DFT results

According to DFT-HSE06, beta-Ge₃N₄ (space group P6₃/m, no. 176) ((0001) plane strained biaxially by -0.5%) has a calculated direct gap Eg,dir of 3.347 eV.
According to DFT-PBEsol, YB₆ (space group Pm3̄m, no. 221) (same cell size and shape as LaB₆) has an electronic DOS in a window of about ±0.2 eV centered on the Fermi energy of 0.124 states/eV per atom.
At the DFT-r2SCAN level, VTaNbC₃ (space group P3m1, no. 156) shows an electronic DOS in a window of about ±0.2 eV centered on the Fermi energy of 0.398 states/eV per atom.
According to MACE-MPA-0 (machine-learned potential), NbWHf₂O₈ (space group Immm, no. 71) has an arithmetic mean of the Voigt and Reuss shear moduli of 70.01 GPa, a Hill-averaged Young's modulus of 186.2 GPa, a νH of 0.330, a longitudinal wave velocity of the polycrystalline aggregate of 5.785 km/s, an aggregate shear-wave velocity VS of 2.915 km/s and a Debye temperature ΘD from the average sound velocity of 416.1 K.
According to DFT-PBE, CrMnAs₂ (space group P3̄m1, no. 164) has a volume of 16 A^3/atom.
At the DFT-PBE level, NiTaP₂ (space group Pnma, no. 62) shows a volume of 14 A^3/atom.
At the DFT-PBEsol level, ordered Hf₀.₅Zr₀.₅TaSi₂ (space group Pmm2, no. 25) shows an electronic DOS in a window of about ±0.2 eV centered on the Fermi energy of 0.460 states/eV per atom.
At the DFT-PBEsol level, PtPdSi (space group P-43m) shows an electronic DOS in a window of about ±0.4 eV centered on the Fermi energy of 0.434 states/eV per atom.
According to GFN1-xTB (tight binding), PtS₂ (space group P3̄m1, no. 164) ((0001) plane strained biaxially by -0.8%) has an E(ε) − E(0) of 0.344 meV/atom and an average in-plane stress (tensile positive) of -0.311 GPa.
As measured, SnO2 (P42/mnm) has a band gap of 3.6 eV (bulk). At the DFT-PBEsol level, SnO₂ (space group P3₂21, no. 154) shows a calculated direct gap Eg,dir of 1.735 eV.
At the r²SCAN+rVV10 level, Nb₄WCN₄ (space group R3m, no. 160) shows a formation energy from the elements of -0.8 eV atom⁻¹.
At the PBE+D3(BJ) level, PbF₂ (space group Fm3̄m, no. 225) (at 2.5 GPa) shows a conduction-band effective mass of 0.69 mₑ.
Measurements on unstrained In (I4/mmm) find a band gap of 0 eV (a metal, no gap). According to DFT-PBE, bct In (ε_biax = +3% in the (001) plane, all other strains zero) has a calculated band gap of 0.0 eV.
At the DFT-PBEsol level, BiSb (space group P63/mmc) shows a volume of 31 A^3/atom.
At the HSE06@PBE level, InAl3N4 (space group P3m1) (-1.2% uniaxial strain along [0001]) shows a calculated band gap of 2.7 eV.
According to rev-vdW-DF2, WVSe₂Te₂ (space group P3m1, no. 156) has a formation energy from the elements of -0.4 eV atom⁻¹.